Simulation summary

K2PdSe10 (Pbam, No. 55)
functional: r²SCAN
E_form: -0.46 eV per atom

AsI3 (R-3, No. 148)
functional: MACE-MPA-0 (a learned potential that was trained on PBE), at its own relaxed structure and not DFT's
E_form: -0.20 eV per atom
expt.: formation enthalpy = -58.2 kJ/mol (298 K)

hexagonal La2O2S (P-3m1, No. 164)
functional: BEEF-vdW
E_form: -3.22 eV per atom
expt.: formation enthalpy = -1724 kJ/mol (powder, average of compiled experimental values)

HoPO4 (I41/amd, No. 141)
functional: HSE
remark: without LO-TO splitting
top zone-centre optical mode: 1077 cm-1
expt.: highest zone-centre phonon = 1055 cm⁻¹ (295 K, micro-Raman)